Calculated properties

[AM05] BaLaIn2 (P4/mmm) (remark: doubtful: it includes the strain energy of another functional's geometry): E_f = -0.45 eV per atom
[DFT-PBEsol] ZrPt2Ni (P4/mmm): D(E) averaged from about 0.2 eV below to about 0.2 eV above EF = 0.266 states/eV per atom, mean Fermi speed = 2.667 10⁵ m/s, isotropic shear modulus μ (Hill approximation) = 107.5 GPa, E_Hill = 279.1 GPa, C11 = 338.3 GPa, C12 = 176.7 GPa
[DFT-HSE06] NbZnPt2 (P4/mmm) (remark: without LO-TO splitting): top zone-centre optical mode = 228 cm-1
[DFT-r2SCAN] Si3CSn2 (Imm2), (100) biaxial strain, ε∥ = +1.5%, ε⊥ = 0: mean distance to the closest neighbouring atom = 2.339 Å, minimum first-shell coordination distance d_min of C = 2.120 Å, longest center-to-vertex distance in the C coordination polyhedron = 2.333 Å
[DFT (LDA)] Pt3Au2 (P-3m1), +2% isotropic strain within the (11-20) plane: D(E) averaged from about 0.2 eV below to about 0.2 eV above EF = 0.974 states/eV per atom
[DFT-r2SCAN] SnSiC (P-3m1), same cell size and shape as GeSiC: calculated bandgap energy = 0.00 eV
[DD-r2SCANH] Ba3Lu4O9 (R3), +0.75% uniaxial strain along [1-100]: calculated minimum vertical band gap = 6.038 eV [experiment: unstrained Ba3Lu4O9 (R3): band gap 5.64 eV (powder, diffuse reflectance)]
[DFT-HSE06] Ca2AlGeP (P2_1/m): calculated minimum vertical band gap = 0.442 eV, directionally averaged hole effective mass (harmonic mean) = 0.230 m0
[DFT-HSE06] WTiRuNi (Pmmm): E_f = -0.12 eV per atom
[mTASK] TlFeB2O6 (R-3), same cell size and shape as InFeB2O6: magnetic moment = 0.50 μB per atom
[PBEsol+DMFT] Hf3TiSe5Te3 (P3m1), at p = 8 GPa: max. long-lived d moment (PM state) = 0.073 μ_B, largest equal-time local magnetic moment of any d shell = 1.525 μ_B, quasiparticle mass renormalization = 1.053
[DFT-r2SCAN] MgTlF3 (Pm-3m), at 8 GPa: average volume per atom = 12.5 A^3/atom
[SCAN+rVV10] Zr2Ir2BiSb (P-4m2): E_f = -1.02 eV per atom
[r2SCAN+rVV10] Ge2TiNbO6 (R3): mass density = 4.504 g/cc, mean distance to the closest neighbouring atom = 1.956 Å, a = 5.007 Å, c-axis lattice parameter = 19.46 Å, mean distance between the titanium site and the 6 closest atoms = 1.992 Å
[r2SCAN+D3(BJ)] 3R-NbS2 (R3m), +0.75% shear strain between [11-20] and [1-100]: D(E) averaged from about 0.2 eV below to about 0.2 eV above EF = 0.922 states/eV per atom, mean Fermi speed = 2.190 10⁵ m/s, strain energy = 0.204 meV/atom, τ_shear = 0.447 GPa
[MS-PBEl] ordered Sc0.5In0.5N (P4/nmm): average volume per atom = 12.2 A^3/atom